Calculated properties

the scandium boride Sc$_{2}$B in R$\bar{3}$m, #166 was studied in LDA, where its calculated energy gap equals 0.0 eV.

Dy$_{2}$O$_{2}$Te in I4/mmm, #139 was studied in perturbation theory (PBEsol), where its clamped-ion permittivity ε$_{∞}$ used for AMSET transport calculations equals 7.3.

paraelectric SbSI was studied in r²SCAN+D4, where its net magnetic moment μ equals 0.0 μ_B/atom.

B2O3 in P32 was studied in r²SCAN, where its E$_{form}$ equals -2.5 eV/atom. Experimentally, B2O3 (phase not stated) has a formation enthalpy of -1273 kJ/mol (298 K).

YBiXe$_{2}$F$_{6}$ in Fm$\bar{3}$m, #225 was studied in r²SCAN, where its calculated density equals 5.83 g/cc, its E$_{hull}$ (compound itself excluded from the hull) equals 218 meV atom⁻¹ and its cohesive energy equals 3.80 eV/atom.

Within r²SCAN, the Zr-Au-Bi compound Zr$_{6}$AuBi in Pm$\bar{3}$, #200 is found to have an E$_{form}$ of -0.3 eV/atom.

Na$_{2}$Si$_{2}$O$_{5}$ in Pna2$_{1}$, #33 was studied in r²SCAN, where its volume equals 13 A^3/atom. In experiments on it, the volume is 13.07 Å³/atom (diffraction).

CsGaCl4 in I41/a (gap: HSE06, wavelength: 589, thickness: 500) was studied in r²SCAN+rVV10 with independent particles and HSE06's gap, at 589 nm, where its sub-direct-gap refractive index n(589 nm) equals 1.64 and its optical birefringence at λ = 589 nm (provided ħω is below the direct bandgap) equals 0.004.

ThSbTe in Immm, #71 was studied in r²SCAN, where its photon-energy span of the hyperbolic band equals 0.00 eV, its C* (CIE L*C*h) equals 9, its L* equals 68, its CIELAB a* equals -6, its b* (yellowness/blueness) equals -7 and its integrated solar absorptance A$_{sol}$ of an optically flat surface equals 57 %.

Within GGA-PBEsol, PaIrGa2 in Cmcm is found to have a minimum plasma frequency over all directions of 1.31 eV, a largest plasma energy ħω_p along any direction of 1.80 eV, a root mean square Fermi velocity of 2.17 10⁵ m/s, an electron mean free path–resistivity product λρ_0 of 45.0 10⁻¹⁶ Ω m², a ρλ along the best axis of 36.9 10⁻¹⁶ Ω m² and a ρ × λ (worst-case axis) of 56.4 10⁻¹⁶ Ω m².

Within Boltzmann equation in PET-MAD (on a structure that the potential relaxed and DFT didn't), SrHfB₂O₆ in No. 148 (temperature: 300) is found to have a phonon mean free path at 50% cumulative lattice thermal conductivity at room temperature (BTE, machine-learning potential) of 17.8 nm.

KAsH$_{2}$ in Cm, #8 was studied in r²SCAN, where its calculated density equals 2.24 g/cc and its cohesive energy equals 2.39 eV/atom.